Computed values

Hf1 S6 Ti2 (P-31m)
functional: PBE0
theoretical direct gap E_g,dir: 2.265 eV

Pb5SnS5Te (P3m1)
functional: HSE03
theoretical direct gap E_g,dir: 0.757 eV

C2 N2 S3 (Pnma)
functional: HSE06+D3(BJ)
theoretical direct gap E_g,dir: 3.787 eV

Al7 P1 Sb6 (I-4m2), +1.5% strain along [100], no Poisson relaxation
functional: r2SCANh
theoretical direct gap E_g,dir: 1.536 eV

Mg2ScBiO6 (R3)
functional: HSE06
theoretical direct gap E_g,dir: 3.822 eV
harmonic mean of the directional hole effective masses: 2.230 m0

Ga2 In2 S1 Te3 (P3m1)
functional: HLE17
theoretical direct gap E_g,dir: 0.733 eV

GeH2ClI (Pna21)
functional: r2SCAN+rVV10
theoretical direct gap E_g,dir: 3.750 eV

AlPb2TaO6 (I4/m), at 6 GPa
functional: HSE06
theoretical direct gap E_g,dir: 3.751 eV

CdH12TeO9 (R3), at 3 GPa
functional: HSE06
theoretical direct gap E_g,dir: 5.969 eV

Hf2TiSSe5 (P3m1), +1% biaxial strain in the (0001) plane
functional: r2SCAN+D3(BJ)
theoretical direct gap E_g,dir: 0.428 eV

Se2 Zr1 (R-3m)
functional: HSE06+D3(BJ)
theoretical direct gap E_g,dir: 1.878 eV
observed: Se2 Zr1 (P-3m1): smallest direct gap = 1.61 eV

I3 Ir1 (R-3)
functional: rVV10
theoretical direct gap E_g,dir: 1.226 eV

B1 BaO, [001]–[110] shear strain: +4.5%
functional: rMGGAC
theoretical direct gap E_g,dir: 2.459 eV
observed: unstrained BaO (NaCl type, Fm-3m): smallest direct gap = 3.98 eV (single crystal, 2 K, direct gap at X point)

Ti4ZrS10 (P-3m1)
functional: r2SCAN+D3(BJ)
theoretical direct gap E_g,dir: 0.641 eV

Ag1 Ba2 F2 Li1 Te2 (P-4m2), [001]–[100] shear strain: +4.5%
functional: HSE06
theoretical direct gap E_g,dir: 2.920 eV
energy difference ΔE with respect to the unstrained lattice: 4.212 meV/atom
shear stress σ_s: 1.197 GPa

Cl6 Hg1 K1 Tl1 (P312)
functional: HSE12s
theoretical direct gap E_g,dir: 3.516 eV